In the lab, BaAg2S2 (P-3m1) shows a volume of 23.97 Å³/atom (diffraction).
Task: estimate the r2SCAN result for BaAg₂S₂ (P-3m1).
Answer: atomic volume 24 Å³/atom

Q: What does r2SCAN+rVV10 give for Ba₄NTe₂F (P4mm)?
A: The atomic volume is 32 Å³/atom.

Task: estimate the r2SCAN+D4 result for TiNF (R-3m).
Answer: atomic volume 13 Å³/atom

Task: estimate the r2SCAN result for PbCdF₆ (R-3).
Answer: atomic volume 16 Å³/atom